According to PET-MAD-S 1.6+D3(BJ) (machine-learned potential), the rubidium protactinium fluoride RbPaF$_6$ [Cmme, No. 67] has an E$_f$ of -3.84 eV/atom. According to SevenNet-l3i5+D3(BJ) (machine-learned potential), Cu$_5$FCl$_4$ [I4/mmm, No. 139] has an E$_f$ of -0.34 eV/atom. At the r²SCAN level, the cesium lanthanum bismuth sulfide Cs$_2$La$_2$Bi$_2$S [I4/mmm, No. 139] shows an E$_f$ of -1.30 eV/atom. According to PET-OMAD-S (machine-learned potential), intermetallic Rb$_2$SrCdBi$_2$ [P$\bar{4}$m2, No. 115] has an E$_f$ of -0.52 eV/atom. At the r2SCAN+rVV10 level, the chromium platinum nickel phosphide CrPt$_4$NiP [P4/mmm, No. 123] (remark: doubtful: it includes the strain energy of another functional's geometry) shows an E$_f$ of -0.35 eV/atom. At the r²SCAN level, intermetallic LaAu$_4$Ag [F$\bar{4}$3m, No. 216] shows an E$_f$ of -0.50 eV/atom. According to GGA-PBEsol, the copper cadmium gallium sulfide CuCd$_2$GaS$_4$ [Pmn2$_1$, No. 31] has an E$_f$ of -0.60 eV/atom. At the optB86b-vdW level, HgCd$_2$SSe$_2$ [Cm, No. 8] (remark: doubtful: it includes the strain energy of another functional's geometry) shows an E$_f$ of -0.45 eV/atom. According to LDA, intermetallic Ta$_2$RuCo [P4/mmm, No. 123] (remark: doubtful: it includes the strain energy of another functional's geometry) has an E$_f$ of -0.19 eV/atom. At the SCAN+rVV10 level, intermetallic Ba$_2$ZnAl [Imm2, No. 44] (remark: doubtful: it includes the strain energy of another functional's geometry) shows an E$_f$ of -0.19 eV/atom. According to HSE, BaRh2B2 [I4/mmm] (remark: doubtful: it includes the strain energy of another functional's geometry) has an E$_f$ of -0.64 eV/atom. According to HSE06+D3(BJ), C2H4Sb4 [P21/c] (remark: doubtful: it includes the strain energy of another functional's geometry) has an E$_f$ of 0.78 eV/atom. At the PET-OMat-S (machine-learned potential) level, intermetallic ScMnSn [Pnma, No. 62] shows an E$_f$ of -0.31 eV/atom. At the GGA-PBEsol level, Pb2ZnTcO6 [I4/m] (remark: doubtful: a missing or small moment may come from starting with too little spin, or none) shows an E$_f$ of -1.33 eV/atom. At the MACE-MPA-0 (machine-learned potential) level, HfNiSi3 [P2/m] shows an E$_f$ of -0.53 eV/atom. At the HSE level, the strontium cobalt antimonide SrCoSb [P6$_3$/mmc, No. 194] (remark: doubtful: the run may have ended in a false, metastable or unconverged electronic or spin state) shows an E$_f$ of -0.13 eV/atom. According to optB86b-vdW, Mg$_4$La$_4$BiSb$_3$O$_2$ [Amm2, No. 38] (remark: doubtful: it includes the strain energy of another functional's geometry) has an E$_f$ of -1.42 eV/atom. At the rev-vdW-DF2 level, the lead tin selenide PbSnSe$_2$ [Amm2, No. 38] shows an E$_f$ of -0.50 eV/atom. According to r²SCAN, intermetallic UFeGa$_5$ [P4/mmm, No. 123] (remark: doubtful: it includes the strain energy of another functional's geometry) has an E$_f$ of -0.21 eV/atom. At the GGA-PBEsol level, Cs6BiSbS6 [R3m] shows an E$_f$ of -0.94 eV/atom. At the PET-OMat-S (machine-learned potential) level, intermetallic PdCuIn$_2$Bi$_4$ [P3m1, No. 156] shows an E$_f$ of -0.01 eV/atom. According to GGA-PBEsol, intermetallic Mg$_5$Cu$_3$ [Cmmm, No. 65] has an E$_f$ of -0.01 eV/atom. At the OFR2 level, Sc$_2$SeTe$_2$ [R$\bar{3}$m, No. 166] (remark: doubtful: it includes the strain energy of another functional's geometry) shows an E$_f$ of -1.44 eV/atom. At the GGA-PBEsol level, the cobalt iron silicide Co$_2$FeSi [Fm$\bar{3}$m, No. 225] shows an E$_f$ of -0.40 eV/atom. Experimentally, it has a formation enthalpy of -154 kJ/mol (powder, 298 K, high-temperature direct synthesis calorimetry).